{"compound": "rutile palladium dioxide", "method": "r²SCAN", "O p character at EF [%]": 56}
{"compound": "CrNiRh", "space_group": "P4/mmm, No. 123", "method": "r²SCAN", "density [g/cc]": 9.47, "decomposition energy (negative if stable) [meV atom⁻¹]": 56, "cohesion energy [eV/atom]": 4.57, "DOS at EF [per eV per atom]": 1.09}
{"compound": "CrCs₂F₆V", "space_group": "I4/mmm, No. 139", "method": "r²SCAN", "density [g/cc]": 4.92, "decomposition energy (negative if stable) [meV atom⁻¹]": 73, "cohesion energy [eV/atom]": 4.44}
{"compound": "C14 Laves phase Fe₂Nb", "method": "r²SCAN", "density [g/cc]": 8.25, "decomposition energy (negative if stable) [meV atom⁻¹]": 3, "cohesion energy [eV/atom]": 5.28, "DOS at EF [per eV per atom]": 0.88}
{"compound": "CuLi₂N", "space_group": "Pnma, No. 62", "method": "HSE", "calculated energy band gap [eV]": 0.7}
{"compound": "BiO₆Pd₂Zn", "space_group": "Cccm, No. 66", "method": "r2SCAN+rVV10", "bulk elastic modulus [GPa]": 179}
{"compound": "mercurous nitrite (HgNO₂)", "space_group": "P2₁/c, No. 14", "method": "r2SCAN+rVV10", "density [g/cc]": 6.38, "decomposition energy (negative if stable) [meV atom⁻¹]": 147, "cohesion energy [eV/atom]": 3.04}
{"compound": "CsFeO₂", "space_group": "I4̄2d, No. 122", "method": "PBE+U", "maximum local magnetic moment [μ_B]": 3.56, "magnetization [T]": 0.00, "energy of the lowest non-ferromagnetic order relative to the ferromagnetic state [meV per magnetic atom]": -393, "lab value": "CsFeO2 (Pbca): ordered moment 3.9 μB (for Fe, neutron powder diffraction)"}
{"compound": "Lu2HgF8", "space_group": "Cm", "method": "HSE", "calculated Eg^dir [eV]": 5.57}
{"compound": "CoFe₂Pt", "space_group": "P4/mmm, No. 123", "method": "the learned potential PET-OMATPES, at its own relaxed structure and not DFT's", "V0 (MLIP-relaxed structure) [A^3/atom]": 12.92, "E_f (MLIP energies, MLIP-relaxed geometries) [eV/atom]": -0.213, "machine-learned force field energy above the hull of competing phases at MLFF-optimised geometries [meV atom⁻¹]": 76}
{"compound": "H₂MoNb", "space_group": "Pmna, No. 53", "system": "no spin", "method": "r²SCAN", "bulk elastic modulus [GPa]": 210}
{"compound": "MnNi₄S₄", "space_group": "P4̄2m, No. 111", "method": "r2SCAN+rVV10", "net spin moment [Bohr magnetons per atom]": 0.1}
{"compound": "LiNbO3-type lithium tantalate", "method": "r²SCAN", "ΔEf [eV/atom]": -2.9, "lab value": "formation enthalpy -1416 kJ/mol (rhombohedral, powder, 298 K, oxide melt solution calorimetry with thermochemical cycle)"}
{"compound": "CdO₅Ti₂", "space_group": "Cmcm, No. 63", "method": "r²SCAN", "shear modulus [GPa]": 52, "E [GPa]": 142}
{"compound": "BrClEu₂F₂", "space_group": "P2₁/m, No. 11", "method": "r²SCAN", "remark": "the magnetic order is undecided", "net spin moment [Bohr magnetons per atom]": 2.3}
{"compound": "FeMnO₃", "space_group": "R3̄, No. 148", "method": "r²SCAN", "calculated energy band gap [eV]": 0.0}
{"compound": "Ba₂MoO₆Sr", "space_group": "P2₁/c, No. 14", "method": "r2SCANh", "calculated Eg^dir [eV]": 3.53, "density [g/cc]": 5.87, "decomposition energy (negative if stable) [meV atom⁻¹]": -16}
{"compound": "Cr₇Li₅Mo₄O₁₉", "space_group": "P1, No. 1", "method": "r2SCAN+U", "calculated Eg^dir [eV]": 2.71}
{"compound": "U4Se3S5", "space_group": "Pm", "method": "r²SCAN", "maximum local magnetic moment [μ_B]": 1.92, "magnetization [T]": 0.18, "energy of the lowest non-ferromagnetic order relative to the ferromagnetic state [meV per magnetic atom]": -6}
{"compound": "BHIrLa", "space_group": "P4/nmm, No. 129", "method": "r²SCAN", "density [g/cc]": 9.30, "decomposition energy (negative if stable) [meV atom⁻¹]": 52, "cohesion energy [eV/atom]": 5.65, "DOS at EF [per eV per atom]": 0.25}
{"compound": "CdMnSe₂", "space_group": "P3m1, No. 156", "method": "r²SCAN", "ΔEf [eV/atom]": -0.8}
{"compound": "KCuFe2O4", "space_group": "P-3m1", "method": "r2SCAN+U", "ΔEf [eV/atom]": -1.5}
{"compound": "F₅HMn₃", "space_group": "Pmn2₁, No. 31", "method": "r²SCAN", "remark": "the magnetic order is undecided", "net spin moment [Bohr magnetons per atom]": 0.0}
{"compound": "strontium tantalum oxynitride (SrTaO₂N)", "space_group": "Ima2, No. 46", "method": "r²SCAN", "atomic volume [A^3/atom]": 13}
{"compound": "S₂SnSr", "space_group": "Cc, No. 9", "method": "rev-vdW-DF2", "atomic volume [A^3/atom]": 27}
{"compound": "Pd₂S₃Se", "space_group": "Cc, No. 9", "method": "r2SCAN+rVV10", "calculated energy band gap [eV]": 0.9}
{"compound": "CsHfO₃Tl", "space_group": "Cmcm, No. 63", "system": "gap: HSE06, wavelength: 589, thickness: 500", "method": "an independent-particle absorption spectrum (r2SCAN, shifted to HSE06's gap)", "Abbe value": 25.6}
{"compound": "Cr₂CuF₈", "space_group": "P2₁/c, No. 14", "method": "r2SCAN+U", "maximum local magnetic moment [μ_B]": 2.38, "magnetization [T]": 0.00, "energy of the lowest non-ferromagnetic order relative to the ferromagnetic state [meV per magnetic atom]": -18}
{"compound": "tin monophosphide (SnP)", "space_group": "P6₃/mmc, No. 194", "method": "optB86b-vdW", "density [g/cc]": 4.61, "decomposition energy (negative if stable) [meV atom⁻¹]": 126, "DOS at EF [per eV per atom]": 0.08, "lab value": "SnP (GeP type, tetragonal, I4mm): density 5.68 g/cm³ (high-pressure phase quenched to ambient, powder X-ray diffraction)"}
{"compound": "CuH₄K", "space_group": "I4/mcm, No. 140", "method": "r²SCAN", "ΔEf [eV/atom]": 0.0}
{"compound": "ClF₂Fe", "space_group": "Cc, No. 9", "method": "r2SCAN+U", "calculated energy band gap [eV]": 2.7}
{"compound": "rocksalt aluminum nitride", "method": "r²SCAN", "density [g/cc]": 4.14, "decomposition energy (negative if stable) [meV atom⁻¹]": 168, "cohesion energy [eV/atom]": 5.65, "lab value": "AlN (hexagonal, P63mc): density 3.26 g/cm³ (theoretical); AlN (wurtzite, P63mc): cohesive energy 5.8 eV per atom"}